Calculated properties

1. Ni2Si (Pnma), compare: mixture: RPBE V<sub>RPBE</sub> 11.31 A^3/atom, RPBE enthalpy of formation ΔH<sub>f</sub> at 0 K -0.515 eV atom⁻¹; vs expt.: volume 10.92 Å³/atom (diffraction), formation enthalpy -141 kJ/mol (thermochemical value of Oelsen and Samson-Himmelstjerna)
2. Ni<sub>3</sub>MgC (Pm-3m, cubic), compare: mixture: RPBE V<sub>RPBE</sub> 11.43 A^3/atom, RPBE enthalpy of formation ΔH<sub>f</sub> at 0 K -0.111 eV atom⁻¹, largest atomic magnetic moment calculated with the RPBE functional 0.00 μB
3. CsCl-type RuSi, compare: structure: RPBE V<sub>RPBE</sub> 12.83 A^3/atom, RPBE enthalpy of formation ΔH<sub>f</sub> at 0 K -0.603 eV atom⁻¹; vs expt.: RuSi (phase not stated): formation enthalpy -0.347 eV/atom (298 K)
4. TiGeSb (Pnma, orthorhombic), compare: structure: RPBE V<sub>RPBE</sub> 19.75 A^3/atom, RPBE enthalpy of formation ΔH<sub>f</sub> at 0 K -0.351 eV atom⁻¹; vs expt.: TiGeSb (P4/nmm): volume 18.76 Å³/atom (295 K, diffraction)
5. LiAlC<sub>2</sub>O<sub>6</sub> (R-3, rhombohedral), compare: mixture: RPBE V<sub>RPBE</sub> 9.54 A^3/atom, RPBE enthalpy of formation ΔH<sub>f</sub> at 0 K -1.776 eV atom⁻¹
6. KVO<sub>4</sub>H<sub>2</sub> (P2<sub>1</sub>2<sub>1</sub>2<sub>1</sub>, orthorhombic), compare: mixture: RPBE V<sub>RPBE</sub> 15.68 A^3/atom, RPBE enthalpy of formation ΔH<sub>f</sub> at 0 K -1.754 eV atom⁻¹
7. Ba3Nb8O13 (I4/mmm), compare: mixture: RPBE V<sub>RPBE</sub> 14.38 A^3/atom, RPBE enthalpy of formation ΔH<sub>f</sub> at 0 K -2.268 eV atom⁻¹
8. BaLiHTe (P3m1, trigonal), compare: mixture: RPBE V<sub>RPBE</sub> 25.13 A^3/atom, RPBE enthalpy of formation ΔH<sub>f</sub> at 0 K -1.054 eV atom⁻¹
9. Ni<sub>16</sub>Dy<sub>6</sub>Si<sub>7</sub> (Fm-3m, cubic), compare: mixture: RPBE (remark: 4f levels left out) V<sub>RPBE</sub> 14.43 A^3/atom, RPBE enthalpy of formation ΔH<sub>f</sub> at 0 K -0.648 eV atom⁻¹
10. Th2N2Te (P-3m1), compare: structure: RPBE V<sub>RPBE</sub> 22.45 A^3/atom, RPBE enthalpy of formation ΔH<sub>f</sub> at 0 K -1.623 eV atom⁻¹; vs expt.: Th2N2Te (I4/mmm): volume 21.81 Å³/atom (diffraction)
11. Ni<sub>2</sub>Sb (Pnma, orthorhombic), compare: mixture: RPBE V<sub>RPBE</sub> 14.77 A^3/atom, RPBE enthalpy of formation ΔH<sub>f</sub> at 0 K -0.050 eV atom⁻¹
12. UBeO<sub>4</sub> (Cmcm, orthorhombic), compare: mixture: RPBE V<sub>RPBE</sub> 13.27 A^3/atom, RPBE enthalpy of formation ΔH<sub>f</sub> at 0 K -2.737 eV atom⁻¹